Computed values

When Nb3MoN4 (niobium molybdenum nitride) in #25 is calculated with PBEsol, the volume is 10 Å³/atom.
We ran PBEsol on ordered Zn0.75Hg0.25Te in #215 (at p = 2 GPa) and found that its volume is 28 Å³/atom.
We ran PET-MAD-S 1.6+D3(BJ) (machine-learned potential) on perovskite CsCdF3 and found that its volume is 18 Å³/atom.
In experiments on Pb2Se2VO8Cl (P21), the volume is 15.75 Å³/atom (293 K, diffraction). When Pb2Se2VO8Cl in #4 is calculated with PBEsol, the volume is 15 Å³/atom.
When BaBi2 in P6/mmm is calculated with PBE, the volume is 40 Å³/atom.
We ran PET-OMat-S (machine-learned potential) on ZrTi2N3 (zirconium titanium nitride) in #15 and found that its volume is 11 Å³/atom.
We ran MACE-MPA-0 (machine-learned potential) on Bi2ScAlO6 in P4/mmm and found that its volume is 12 Å³/atom.
When intermetallic MnFe2Ni2 in #107 is calculated with SevenNet-l3i5 (machine-learned potential), the volume is 11 Å³/atom.
We ran Stillinger-Weber (force field) on ordered Hg0.5Zn0.5Te in #156 and found that its volume is 31 Å³/atom.
When HfTiNb2N4 (hafnium titanium niobium nitride) in #10 (uniaxial [001] strain of +0.5%) is calculated with PBEsol, the volume is 10 Å³/atom.
As measured, unstrained BaAg2SnSe4 (I222) has a volume of 27.81 Å³/atom (298 K, diffraction). When BaAg2SnSe4 (barium silver tin selenide) in #23 (uniaxial [001] strain of -1.5%) is calculated with PBE, the volume is 29 Å³/atom.
We ran PBE on intermetallic RuRhCo2 in #8 ((010) plane strained biaxially by -1%) and found that its volume is 12 Å³/atom.
We ran MACE-MPA-0 (machine-learned potential) on BaTiNi2Sb2 (barium titanium nickel antimonide) in #160 (uniaxial [0001] strain of -1%) and found that its volume is 23 Å³/atom.
We ran PBE on NaLiTaNbO6 in #146 and found that its volume is 12 Å³/atom.
We ran PBEsol on Si4Ge2CSn in #156 (27% unlike-species pairs, P3m1 ordering) and found that its volume is 20 Å³/atom.
When intermetallic NiAuSn8 in #21 ((001) plane strained biaxially by +2%) is calculated with LDA, the volume is 23 Å³/atom.